We ran r2SCAN on a (11-20)-oriented surface of wurtzite indium(III) antimonide in P6_3mc (4.7 Å thick layer) and found that its calculated band gap is 1.61 eV. In the lab, bulk InSb (F-43m) shows a band gap of 0.17 eV (298 K).

When Ga2Al2As3Sb in Pmm2 is calculated with PET-OMAD-S (machine-learned potential), the volume is 24.2 Å³ per atom.

When the point defect In(Al) (q = 0) (next to 2 As and 2 Sb) in In3Al2As2Sb3 in Imm2 (30-atom supercell, elemental reference states) is calculated with MACE-MPA-0 (machine-learned potential), the formation energy is 0.19 eV.

When a (0001)-oriented surface of α-quartz silicon dioxide in P3_221 (9.2 Å thick layer) is calculated with PBE, the electron affinity is 4.77 eV. When SiO2 (amorphous) is measured, the electron affinity is 0.9 eV (298 K).

When a (100)-oriented surface of Ga2PAs in C2/m (13.1 Å thick layer) is calculated with PBE+D3 (remark: doubtful: it includes the strain energy of another functional's geometry), the surface energy is 1.15 J/m².

We ran r2SCAN on NiCu2 in Immm (remark: doubtful) and found that its density of states within about 0.2 eV of the Fermi level is 0.517 states/eV per atom.

When the point defect As(Al) (q = 0) in GaAl2As3 in C2/m (cell size N_atoms = 30) is calculated with r2SCAN, the density of states within about 0.4 eV of the Fermi level is 0.383 states/eV per atom.

When the (10-10) surface of HfTi2N3 in P-3m1 (5.3 Å film) is calculated with vdW-DF, the work function is 3.83 eV.

When the point defect Fe(Ga) (site 1 of 3) in Ga5AlN6 in R3 (20% Fe doping) is calculated with HSE06, the calculated widest gap near the Fermi level is 2.909 eV, the calculated gap between filled and empty levels is 2.909 eV, the net spin moment of the cell is 5 μB and the largest spin moment on one atom is 4.030 μB.

We ran PBE on alpha-cristobalite-like carbon dioxide and found that its volume is 7.8 Å³ per atom. As measured, CO2 (Pa-3) has a volume of 14.82 Å³/atom (150 K, diffraction).

When the (010) surface of Cu2GeSe3 in Cc (17.6 Å film) is calculated with LDA, the ionization energy is 4.89 eV.

We ran LDA on a (100)-oriented surface of PtPdGeSi in Pmn2_1 (7.1 Å thick layer) (remark: doubtful: it includes the strain energy of another functional's geometry) and found that its surface energy is 1.62 J/m².

We ran LDA on the point defect Cu(Ni) in FeNiB2 in I-4m2 (10% Cu doping) and found that its density of states within about 0.4 eV of the Fermi level is 0.569 states/eV per atom, its spin polarisation near the Fermi level is -37.49 %, its net spin moment of the cell is 7.363 μB and its largest spin moment on one atom is 0.967 μB.

When a sheet of WMoTe4 in Pmma (3 layers) is calculated with HSE06@PBE, the calculated smallest direct gap is 1.380 eV.

When a (11-20)-oriented surface of GaAlAsSb in P3m1 (8.5 Å thick layer) is calculated with PBE+D3, the calculated smallest direct gap is 1.180 eV.

When Si2GeSn in P-6m2 is calculated with r2SCAN (remark: doubtful), the density of states within about 0.4 eV of the Fermi level is 0.100 states/eV per atom.

We ran PBE on a (110)-oriented surface of Ti2Nb5 in C2/m (13.5 Å thick layer) and found that its mean distance to the nearest neighbour is 2.720 Å, its distance between the film's outermost nuclei is 12.37 Å and its shortest distance between two atoms is 2.645 Å.

When a sheet of AlVSe2Te2 in Pm (2 layers) is calculated with LDA (remark: doubtful), the work function is 5.41 eV.

When CsLaS2 in R-3m is calculated with PET-OMat-S (machine-learned potential), the volume is 33.1 Å³ per atom.

When the point defect C(Ge) (site 1 of 6) in SnSiGe2 in P3m1 (site fraction 1/18) is calculated with PET-OMat-S (machine-learned potential), the substitution energy is 2.55 eV.

We ran LDA on the point defect N(O) in spinel zinc gallate (6.25% N doping) and found that its net spin moment of the cell is 1 μB and its largest spin moment on one atom is 0.211 μB.

We ran LDA on Al3InAs2Sb2 in Fmm2 and found that its volume is 26.6 Å³ per atom.

When a (010)-oriented surface of NbW2SiGe5 in Cm (7.0 Å thick layer) is calculated with PET-OMat-S (machine-learned potential), the surface energy is 1.54 J/m².

We ran PBEsol on a (11-20)-oriented surface of Cu2InGaO4 in P-3m1 (6.3 Å thick layer) and found that its surface energy is 0.79 J/m².